Computed values

Task: estimate the r²SCAN+D4 result for alpha-indium(I) chloride.
Answer: unit-cell parameter a 12.457 Å
As measured, it has a = 12.37 Å (cubic).

Q: What does DFT-PBE give for Ba4Ag3Ge20 in Pm-3n, #223?
A: The unit-cell parameter a is 11.000 Å.
When it is measured, a = 10.84 Å (diffraction).

Task: estimate the B3LYP result for KV4O10 in Cmcm.
Answer: unit-cell parameter a 3.622 Å, lattice constant b 11.521 Å and c lattice constant 20.263 Å
Experimentally, it has a = 3.678, b = 11.612, c = 18.633 Å (diffraction, on the paper's own axes).

Q: What does HSE06+D3 give for rhombohedral bismuth triiodide?
A: The unit-cell parameter a is 7.411 Å and the c lattice constant is 20.302 Å.
Measurements on BiI3 (R-3) find a = 7.498, c = 20.68 Å (BiI3 type, rhombohedral, hexagonal axes).

Task: estimate the BEEF-vdW result for hexagonal Laves phase YOs2.
Answer: unit-cell parameter a 5.324 Å and c lattice constant 8.903 Å
Experiment gives it a = 5.307, c = 8.79 Å (hexagonal Laves C14, MgZn2-type, 300 K, powder XRD).

Q: What does RPBE give for scheelite strontium tungstate?
A: The unit-cell parameter a is 5.571 Å and the c lattice constant is 12.424 Å.
Measurements on it find a = 5.417, c = 11.951 Å (scheelite).

Task: estimate the RPBE result for thortveitite-type manganese pyrophosphate in C2/m, #12.
Answer: unit-cell parameter a 6.828 Å, lattice constant b 8.757 Å, c lattice constant 4.655 Å and angle β between lattice vectors a and c 103.85 deg
When Mn2P2O7 (C2/m) is measured, a = 6.62, b = 8.578, c = 4.538 Å (powder, 296 K, X-ray diffraction, on the paper's own axes).

Task: estimate the RPBE result for bcc vanadium.
Answer: unit-cell parameter a 3.020 Å
Measurements on V (Im-3m) find a = 3.027 Å (polycrystal, grazing-incidence X-ray diffraction).

Task: estimate the r²SCAN0 result for PrFe4P12 in Im-3.
Answer: unit-cell parameter a 7.754 Å
Measurements on it find a = 7.812 Å (single crystal, 300 K, synchrotron X-ray azimuthal scan).

Task: estimate the DFT-PBEsol result for LiSn2As2 in R-3m, #166.
Answer: unit-cell parameter a 3.986 Å and c lattice constant 24.855 Å

Task: estimate the DFT (LDA) result for Ba2BiInS5 in Cmc21.
Answer: unit-cell parameter a 4.112 Å, lattice constant b 17.947 Å and c lattice constant 12.498 Å
In the lab, it shows a = 4.253, b = 18.252, c = 12.685 Å (293 K, diffraction, on the paper's own axes).

Q: What does DFT-PBE give for Fe3P in I-4?
A: The unit-cell parameter a is 9.044 Å and the c lattice constant is 4.373 Å.
In experiments on Fe3P (I-4), a = 9.107, c = 4.46 Å (tetragonal).

Task: estimate the optB86b-vdW result for Y5Pb3 in P6_3/mcm, #193.
Answer: unit-cell parameter a 8.989 Å and c lattice constant 6.582 Å

Q: What does HSEsol give for Pb2V2O5(SeO3)2 in P-1, #2?
A: The unit-cell parameter a is 6.800 Å, the lattice constant b is 7.123 Å, the c lattice constant is 9.764 Å, the unit-cell parameter α is 96.88 deg, the angle β between lattice vectors a and c is 93.47 deg and the γ is 95.82 deg.

Q: What does PBE0 give for NaInO2 in R-3m?
A: The unit-cell parameter a is 3.237 Å and the c lattice constant is 16.384 Å.
Experimentally, it has a = 3.235 Å (rhombohedral delafossite, hexagonal setting).

Q: What does PBE+D3 give for CeB4 (cerium tetraboride) in P4/mbm, #127?
A: The unit-cell parameter a is 7.116 Å and the c lattice constant is 4.042 Å.
As measured, CeB4 (P4/mbm) has a = 7.205, c = 4.091 Å (tetragonal).